Mg2InVO6 (R3) by GGA-PBEsol (remark: without LO-TO splitting) → highest optical phonon frequency at Γ 731 cm-1
Ti2RuNi2Pt5 (P4/mmm) by GGA-PBEsol (remark: without LO-TO splitting) → highest optical phonon frequency at Γ 296 cm-1
BeAu2SiTe4 (I-42m) by MACE-MPA-0 (machine-learned potential) (remark: without LO-TO splitting) → highest optical phonon frequency at Γ 417 cm-1
C38H22 (P21/c), pressurized to 2 GPa by PET-MAD-S 1.6+D3(BJ) (machine-learned potential) (remark: without LO-TO splitting) → highest optical phonon frequency at Γ 3219 cm-1
HfAgF6 (Fm-3m) by PET-MAD-S 1.6 (machine-learned potential) (remark: without LO-TO splitting) → highest optical phonon frequency at Γ 652 cm-1
Sc3VRu4 (R-3m) by PET-OMat-S (machine-learned potential) (remark: without LO-TO splitting) → highest optical phonon frequency at Γ 269 cm-1
Ca3PdCu (P21/m) by PET-OMAD-S (machine-learned potential) (remark: without LO-TO splitting) → highest optical phonon frequency at Γ 226 cm-1
L12 TiPd3 (Pm-3m), -1.2% biaxial strain parallel to (111) by r²SCAN (remark: without LO-TO splitting) → highest optical phonon frequency at Γ 232 cm-1
Mn2FeInN (P4/mmm) by SevenNet-l3i5 (machine-learned potential) (remark: without LO-TO splitting) → highest optical phonon frequency at Γ 563 cm-1
PbS2 (P4/nmm), with the lattice vectors of NpS2 by GGA-PBEsol (remark: without LO-TO splitting) → highest optical phonon frequency at Γ 262 cm-1
SrCuSeF (P4/nmm), on the lattice of SrCuSF by GGA-PBEsol (remark: without LO-TO splitting) → highest optical phonon frequency at Γ 340 cm-1
Ag4HF3 (Pm-3m) by GGA-PBEsol (remark: without LO-TO splitting) → highest optical phonon frequency at Γ 278 cm-1
V4WCr3N4 (Amm2) by MACE-MPA-0 (machine-learned potential) (remark: without LO-TO splitting) → highest optical phonon frequency at Γ 504 cm-1
ordered NaIn0.5Al0.5S2 (I-4) by PET-OMat-S (machine-learned potential) (remark: without LO-TO splitting) → highest optical phonon frequency at Γ 423 cm-1
ordered AuAl0.5Ga0.5O2 (R-3m) by LDA (remark: without LO-TO splitting) → highest optical phonon frequency at Γ 739 cm-1
Nb2V3Mo (R-3m) by HSE (remark: without LO-TO splitting) → highest optical phonon frequency at Γ 387 cm-1
Mg2Sc2Au (I4/mmm) by PET-OMat-S (machine-learned potential) (remark: without LO-TO splitting) → highest optical phonon frequency at Γ 245 cm-1
FeAg8 (I4/mmm) by SevenNet-0 (machine-learned potential) (remark: without LO-TO splitting) → highest optical phonon frequency at Γ 146 cm-1
Sr2PtI (P21/m) by PET-OMat-S (machine-learned potential) (remark: without LO-TO splitting) → highest optical phonon frequency at Γ 144 cm-1
Ca2MgAg4Ga3 (P-4m2) by GGA-PBEsol (remark: without LO-TO splitting) → highest optical phonon frequency at Γ 235 cm-1
ScHfNi4Al2 (P-6m2) by GGA-PBEsol (remark: without LO-TO splitting) → highest optical phonon frequency at Γ 360 cm-1
La3Ga (P4/mmm) by PET-OMat-S (machine-learned potential) (remark: without LO-TO splitting) → highest optical phonon frequency at Γ 132 cm-1
IrPd2NiSi4 (Pm) by SevenNet-l3i5 (machine-learned potential) (remark: without LO-TO splitting) → highest optical phonon frequency at Γ 393 cm-1
Cd5Zn2Te7 (R3m) by MACE-MPA-0 (machine-learned potential) (remark: without LO-TO splitting) → highest optical phonon frequency at Γ 167 cm-1
SrGaSiH (P3m1), -1.2% biaxial strain parallel to (10-10) by SOGGA (remark: doubtful: the differences between the cells may be largely numerical noise or rounding; without LO-TO splitting) → highest optical phonon frequency at Γ 1097 cm-1
CaYSeS (R3m) by SevenNet-0 (machine-learned potential) (remark: without LO-TO splitting) → highest optical phonon frequency at Γ 235 cm-1
Hf2MgSi2 (Immm) by PET-OMat-S (machine-learned potential) (remark: without LO-TO splitting) → highest optical phonon frequency at Γ 453 cm-1
hcp Mg (P63/mmc), +1% biaxial strain in the (0001) plane by LDA (remark: doubtful: the k-mesh, or the interpolation on it, may be too coarse; without LO-TO splitting) → highest optical phonon frequency at Γ 258 cm-1 [measured: unstrained Mg (hcp, P63/mmc): highest zone-centre phonon 7.23 THz (290 K, Γ3+ mode, from force-constant fit to measured phonon data)]
P3Te2S2 (C2/m) by PET-MAD-S 1.6 (machine-learned potential) (remark: without LO-TO splitting) → highest optical phonon frequency at Γ 452 cm-1
CdO (Fm-3m) by LDA (remark: without LO-TO splitting) → highest optical phonon frequency at Γ 269 cm-1 [measured: highest zone-centre phonon 262 cm⁻¹ (rocksalt, infrared measurements)]
ZrIrPb (P-62m) by GGA-PBEsol (remark: without LO-TO splitting) → highest optical phonon frequency at Γ 184 cm-1
ordered Sn2Se2.5S0.5 (C2/m) by MACE-MPA-0 (machine-learned potential) (remark: without LO-TO splitting) → highest optical phonon frequency at Γ 187 cm-1